Computed values

## theta-Al2O3 (C2/m), -1.6% uniaxial strain along [010]
DFT-LDA results
length of lattice vector a: 11.79 Å
unit-cell edge length b: 2.853 Å
c lattice constant: 5.599 Å
ρ_calc: 3.706 g/cc
average distance from each atom to its closest neighbor: 1.777 Å
minimum first-shell distance around O: 1.745 Å
measured: Al2O3 (C2/m): a = 11.854, b = 2.904, c = 5.622 Å (neutron powder diffraction, on the paper's own axes); unstrained Al2O3 (θ, C2/m): density 3.69 g/cm³

## molybdenum disulfide, 2D sheet, uniaxially strained by +0.5% along a shortest lattice vector
DFT (PBEsol) results
computed smallest valence-to-conduction band gap at the same k-point: 1.662 eV

## ordered Ga0.6Al0.4As0.8P0.2 (R3m, No. 160)
DFT (PBE) results
bulk modulus B0: 66 GPa

## InLaSr2 (Fm-3m, No. 225)
DFT (PBEsol) results
remark: without LO-TO splitting
ω_max(Γ): 105 cm^-1

## ordered Si0.5Sn0.5 (I-4m2, No. 119), under 1.5 GPa pressure
r2SCAN meta-GGA results
DOS near EF (about ±0.2 eV): 0.370 states/eV per atom
Fermi-surface average of vF: 13.02 10⁵ m/s

## ordered W0.2Mo0.8As0.6P0.4 (Cm, No. 8), (010) plane strained biaxially by -1%
DFT (PBE) results
DOS near EF (about ±0.2 eV): 0.448 states/eV per atom
strain energy per atom: 4.065 meV/atom
half-trace of the in-plane stress tensor (compression negative): -3.987 GPa

## ordered Cd0.5Hg0.5Te (P-6m2, No. 187), under 2 GPa pressure
DFT-LDA results
average volume per atom: 31 Å³/atom

## C2PbSi (P3m1, No. 156)
DFT (PBE) results
average volume per atom: 14 Å³/atom

## Sn2SSe (R-3m), -1.5% biaxial strain in the (11-20) plane, other dimensions held
LAK results
strain energy per atom: 4.446 meV/atom
half-trace of the in-plane stress tensor (compression negative): -1.764 GPa

## Pb2HfTiO6 (P4/mmm)
DFT (PBEsol) results
C13: 107.9 GPa
C33: 335.1 GPa
C44: 83.87 GPa

## GeSi2 (Imm2), +0.8% biaxial strain in the (001) plane
DFT (PBEsol) results
remark: without LO-TO splitting
ω_max(Γ): 474 cm^-1

## SnSi2O6 (C2)
r2SCAN meta-GGA results
minimum first-shell distance around Si: 1.613 Å
distance from Si to its farthest first-shell neighbor: 1.630 Å

## alpha-lithium nitride
AM05 results
computed E_gap: 1.0 eV
measured: band gap 2.18 eV (hexagonal alpha-Li3N, single crystal, optical measurement)

## vanadium disulfide, 2D sheet, constrained to the SnS2 lattice
HSEsol results
largest on-site spin moment: 1.247 μ_B

## H2KO3PS (Cm, No. 8), +1% biaxial strain parallel to (010), zero out-of-plane strain
optB88-vdW results
CBM effective mass: 0.46 m₀

## Al3Co2Cu (C2/m, No. 12)
DFT (PBEsol) results
computed E_gap: 0.0 eV

## Tl3AsSe2S (Cm), at 8 GPa
PET-OMat-S (machine-learned potential) results
average volume per atom: 24 Å³/atom

## rocksalt silver chloride, shear strain of +3% between the [001] and [110] directions
HSE06@PBE results
computed E_gap: 2.3 eV
measured: unstrained AgCl (Fm-3m): band gap 3.0 eV

## N2NbV (P4/mmm, No. 123)
DFT (PBE) results
average volume per atom: 10 Å³/atom

## GeK2O4Pb (C2, No. 5)
PBE0@PBE results
computed E_gap: 4.8 eV

## MoPtSi (F-43m, No. 216)
DFT (PBEsol) results
average volume per atom: 17 Å³/atom

## L12 TiZn3 (Pm-3m, No. 221)
PET-OMAD-S (machine-learned potential) results
speed of sound (longitudinal, polycrystalline): 4.719 km/s
shear sound speed (polycrystalline): 2.639 km/s
elastic Debye temperature θD: 360.3 K

## N2PbSi (P3m1, No. 156), (0001) plane strained biaxially by +0.5%
PBE+D3(BJ) results
average volume per atom: 15 Å³/atom

## rutile manganese dioxide
DFT (PBEsol) results
average volume per atom: 9 Å³/atom
measured: volume 9.24 Å³/atom (diffraction)

## Al2CoRh (P4/mmm, No. 123)
DFT (PBE) results
length of lattice vector a: 4.144 Å
c lattice constant: 2.946 Å
ρ_calc: 7.083 g/cc
average distance from each atom to its closest neighbor: 2.542 Å

## AsBrZn2 (P3m1, No. 156), (11-20) plane strained biaxially by +1.5%
PET-MAD-S 1.6 (machine-learned potential) results
strain energy per atom: 1.956 meV/atom
half-trace of the in-plane stress tensor (compression negative): 0.781 GPa

## TiWO5 (Pmn21), +1.5% shear strain between [010] and [100]
MACE-MPA-0 (machine-learned potential) results
strain energy per atom: 0.593 meV/atom
shear component of the stress tensor: 0.926 GPa

## hexagonal cadmium telluride
Stillinger-Weber (force field) results
remark: without LO-TO splitting
ω_max(Γ): 204 cm^-1
measured: CdTe (F-43m): highest zone-centre phonon 141 cm⁻¹ (Raman scattering)

## zinc germanium nitride (P21/c, No. 14), +1.5% biaxial strain parallel to (001), zero out-of-plane strain
DFT (PBEsol) results
computed smallest valence-to-conduction band gap at the same k-point: 1.431 eV
measured: unstrained ZnGeN2 (Pna21): band gap 3.3 eV (approximate value)

## nickel gallate (R3m, No. 160), +2.25% uniaxial strain parallel to [0001]
PET-OMat-S (machine-learned potential) results
average volume per atom: 11 Å³/atom

## LiSbSe2 (I41/amd, No. 141)
PET-OMat-S+D3(BJ) (machine-learned potential) results
average volume per atom: 22 Å³/atom

## Ga3AlAs4 (Pmm2), -1% biaxial strain in the (100) plane
HSE06@PBE results
computed smallest valence-to-conduction band gap at the same k-point: 1.637 eV
measured: Ga0.75Al0.25As (alloy, F-43m): band gap 1.81 eV (film, 300 K, direct, reflectivity)